{"compound": "VMo3", "space_group": "Immm, #71", "method": "HSE06 hybrid DFT", "atomic volume [Å³ per atom]": 14.8}
{"compound": "Cs2HfCl2I4", "space_group": "C2/m, #12", "method": "DFT-LDA", "atomic volume [Å³ per atom]": 35.2}
{"compound": "BeHg3TeS3", "space_group": "R3m", "system": "-1.6% uniaxial strain along [1-100]", "method": "r2SCAN meta-GGA", "atomic volume [Å³ per atom]": 24.7}
{"compound": "Ga3Al2BAs6", "space_group": "P3m1, #156", "system": "-0.8% biaxial strain in the (0001) plane", "method": "MS2", "atomic volume [Å³ per atom]": 21.2}
{"compound": "ScNi5", "space_group": "F-43m, #216", "system": "+1.6% biaxial strain in the (111) plane", "experimental value": "unstrained ScNi5 (P6/mmm): volume 12.34 Å³/atom (diffraction)", "method": "HSE06 hybrid DFT", "atomic volume [Å³ per atom]": 12.3}
{"compound": "Au2Al2SSe3", "space_group": "C2, #5", "method": "MACE-MPA-0 (machine-learned potential)", "atomic volume [Å³ per atom]": 24.5}
{"compound": "dilithium peroxide", "space_group": "P-62m, #189", "system": "at 3 GPa", "experimental value": "LiO (P63/mmc) at ambient pressure: volume 8.37 Å³/atom (diffraction)", "method": "DFT (PBEsol)", "atomic volume [Å³ per atom]": 7.8}
{"compound": "Cd3ZnSe4", "space_group": "Amm2", "method": "HSE06 hybrid DFT", "atomic volume [Å³ per atom]": 27.5}
{"compound": "ZnAl2SeTe3", "space_group": "P1, #1", "system": "-1.5% uniaxial strain along [001]", "method": "DFT (PBEsol)", "atomic volume [Å³ per atom]": 28.1}
{"compound": "TiIrRuSn", "space_group": "I-4m2, #119", "method": "r2SCAN meta-GGA", "atomic volume [Å³ per atom]": 15.6}
{"compound": "silver metaborate", "space_group": "C2/c, #15", "method": "r2SCAN+rVV10", "atomic volume [Å³ per atom]": 11.9}
{"compound": "PtAl", "space_group": "Pnma, #62", "method": "r2SCAN meta-GGA", "remark": "doubtful: it relaxed to a cell whose proportions differ from the given one's by over 8%", "atomic volume [Å³ per atom]": 15.6}